Simulation summary

When Ga4AlP2As3 in R3m (-0.75% biaxial strain in the (0001) plane) is calculated with PET-OMat-S+D3(BJ) (machine-learned potential), the volume is 21.5 Å³/atom.
We ran AM05 on tetragonal lithium indium oxide and found that its volume is 11.2 Å³/atom.
We ran PBEsol on Al2COV4 in P-3m1, trigonal and found that its volume is 11.4 Å³/atom.
When O8Ti3Zr in Cmmm, orthorhombic is calculated with PBEsol, the volume is 10.9 Å³/atom.
When GeO4Sn in F-43m, cubic is calculated with PBE, the volume is 25.2 Å³/atom.
We ran PBEsol on Co4Cr5V in P4/mmm, tetragonal and found that its volume is 11.2 Å³/atom.
We ran PET-OMat-S (machine-learned potential) on B20 cobalt monosilicide and found that its volume is 10.9 Å³/atom.
We ran r2SCAN on CuGaS2 in R-3m (+1.5% biaxial strain in the (0001) plane) and found that its volume is 15.9 Å³/atom. In the lab, unstrained CuGaS2 (I-42d) shows a volume of 18.72 Å³/atom (diffraction).
We ran PBE on Nb3O8Ti in C2/m, monoclinic and found that its volume is 11.7 Å³/atom.
When niobium oxide phosphate in C2/c, monoclinic is calculated with PBEsol, the volume is 12.9 Å³/atom. Measurements on NbPO5 (P4/n) find a volume of 11.97 Å³/atom (298 K, diffraction).
When aluminium chloride in R-3, rhombohedral is calculated with LDA, the volume is 20.7 Å³/atom. In the lab, AlCl3 (C2/m) shows a volume of 22.09 Å³/atom (diffraction).
When Bi2MgSZn3 in P4/mmm, tetragonal is calculated with r2SCAN, the volume is 25.7 Å³/atom.